Compound, Space group, Functional, Cell volume per atom [Å³/atom], experiment
SrGa4, I4/mmm, r²SCAN, 21, volume = 21.19 Å³/atom (diffraction)